Calculated properties

According to r²SCAN, CaAg4Al (space group Cmmm) has a volume per atom of 20 Å^3/atom.
According to r2SCAN+rVV10, H6O6P3Yb (space group C2/m, monoclinic) has a volume per atom of 12 Å^3/atom. As measured, H6O6P3Yb (C2/m) has a volume of 12.82 Å³/atom (293 K, diffraction).
According to r²SCAN, In12La3Pd (space group P4/mmm, tetragonal) has a volume per atom of 26 Å^3/atom.
According to r2SCAN+rVV10, CdC12N2H10Br2 (space group P-1, triclinic) has a volume per atom of 11 Å^3/atom. Experimentally, it has a volume of 11.89 Å³/atom (295 K, diffraction).
At the r²SCAN level, AlIr2Y2Zn (space group Ibam, orthorhombic) shows a volume per atom of 19 Å^3/atom.
According to r²SCAN, Ga2NiTi6 (space group P-62m, hexagonal) has a volume per atom of 16 Å^3/atom.
At the r²SCAN level, In4IrPtSc2 (space group Amm2, orthorhombic) shows a volume per atom of 21 Å^3/atom.
According to r²SCAN, Ti2Si (space group P63/mmc) has a volume per atom of 15 Å^3/atom.
According to r2SCAN+rVV10, Cs2RbInBi2 (space group Ibam) has a volume per atom of 46 Å^3/atom.
At the r²SCAN level, B6MnSc2 (space group Pbam, orthorhombic) shows a volume per atom of 9 Å^3/atom.
At the r²SCAN level, Ru2SnTa (space group I4/mmm, tetragonal) shows a volume per atom of 16 Å^3/atom.
According to r²SCAN, CaGaRh2Sn (space group P4/nmm, tetragonal) has a volume per atom of 20 Å^3/atom.
According to r²SCAN, Cs6O7Ti2 (space group P2_1/c, monoclinic) has a volume per atom of 24 Å^3/atom.
At the r²SCAN level, Ge6V6Y (space group Immm, orthorhombic) shows a volume per atom of 15 Å^3/atom.
According to r²SCAN, Ga3Zn2Zr (space group Cmmm, orthorhombic) has a volume per atom of 16 Å^3/atom.
At the r2SCAN+rVV10 level, AgIn2LiTe4 (space group I-42m, tetragonal) shows a volume per atom of 33 Å^3/atom.